DFT-LDA predicts that CsTlO2 (space group R-3m) (-1.5% biaxial strain in the (0001) plane) has an atomic volume of 16.9 Å^3/atom.
GFN1-xTB (tight binding) gives Ga5P2As3 (space group I-4m2) an atomic volume of 23.4 Å^3/atom.
PET-MAD-S 1.6+D3(BJ) (machine-learned potential) predicts that Rb2GeF4Br2 (space group I4/mmm, tetragonal) has an atomic volume of 24.3 Å^3/atom.
DFT-LDA predicts that rutile-type ZnF2 has an atomic volume of 11.2 Å^3/atom. When it is measured, the volume is 11.56 Å³/atom (diffraction).